Calculated properties

Compound, Symmetry, Functional, Density of states N(E) averaged over approximately E_F ± 0.2 eV [states/eV per atom], Average Fermi velocity [10⁵ m/s], Spin polarization near the Fermi level [%], Maximum local spin moment [μ_B], experiment
Co, Fm-3m, WC, 1.148, 3.756, -73.75, 1.692, "Co (cubic close-packed (fcc), nanocrystalline, Fm-3m): ordered moment 1.8 μB (film, 21.6 nm, for Co, 300 K, SQUID magnetometry)"